DFT results

Task: estimate the r2SCAN+U result for InNa₃O₆SnV (C2).
Answer: volume per atom 11.9 Å^3/atom

Q: What does r2SCAN meta-GGA give for W4Al (I4/m)?
A: The volume per atom is 15.7 Å^3/atom.

Q: What does r2SCAN+U give for Mo₂O₁₅P₄Pb₂ (P1̄)?
A: The volume per atom is 15.9 Å^3/atom.

Q: What does r2SCAN meta-GGA give for Cu₅O₄Y (P2/c)?
A: The volume per atom is 13.5 Å^3/atom.

Task: estimate the r2SCAN+rVV10 result for AuBiO₅S (P4̄2₁m).
Answer: volume per atom 14.7 Å^3/atom

Task: estimate the r2SCAN meta-GGA result for La4Mn3AlSi4B12 (C222).
Answer: volume per atom 13.6 Å^3/atom

Q: What does r2SCAN meta-GGA give for Ag₄S₃Zn (Pca2₁)?
A: The volume per atom is 20.1 Å^3/atom.

Q: What does r2SCAN meta-GGA give for Li₆O₇Sb₂ (P1)?
A: The volume per atom is 10.3 Å^3/atom.

Experimentally, FeO (R-3m) has a volume of 10.05 Å³/atom (10 K, diffraction).
Q: What does r2SCAN+U give for ferrous oxide (FeO) (P4₂/mmc)?
A: The volume per atom is 12.2 Å^3/atom.

Q: What does HSE06 hybrid DFT give for AcAl₄La₃O₁₂ (Cmmm)?
A: The volume per atom is 11.0 Å^3/atom.

Task: estimate the r2SCAN meta-GGA result for Ca₃O₅Zr (Pnnm).
Answer: volume per atom 13.7 Å^3/atom

Q: What does r2SCAN+rVV10 give for AuOSb (P1̄)?
A: The volume per atom is 19.1 Å^3/atom.

Task: estimate the r2SCAN+rVV10 result for AlINa₂O₆ (R3).
Answer: volume per atom 11.6 Å^3/atom

In the lab, In2Te3 (F-43m) shows a volume of 35.18 Å³/atom (diffraction).
Q: What does r2SCAN+rVV10 give for Bi2Te3-type diindium tritelluride?
A: The volume per atom is 30.9 Å^3/atom.

Experimentally, FeN (F-43m) has a volume of 9.99 Å³/atom (diffraction).
Task: estimate the r2SCAN meta-GGA result for iron mononitride (FeN) (P4₂/mmc).
Answer: volume per atom 10.3 Å^3/atom

Experiment gives O3SrV (Pm-3m) a volume of 11.33 Å³/atom (diffraction).
Task: estimate the r2SCAN meta-GGA result for O₃SrV (P6₃/mmc).
Answer: volume per atom 11.6 Å^3/atom